{"formula": "Cu3Ti-type Cu₃Sn", "case": "+1.2% isotropic strain within the (001) plane", "measured": "unstrained Cu3Sn (Pmmn): volume 14.05 Å³/atom (diffraction)", "xc": "DFT (LDA)", "V/N [Å3/atom]": 13.6}
{"formula": "Hf₂CN", "sg": "C2/m, #12", "case": "using the Nb₂CN cell parameters", "xc": "DFT (r2SCAN)", "density of states within about 0.2 eV of the Fermi energy [states/eV per atom]": 0.197}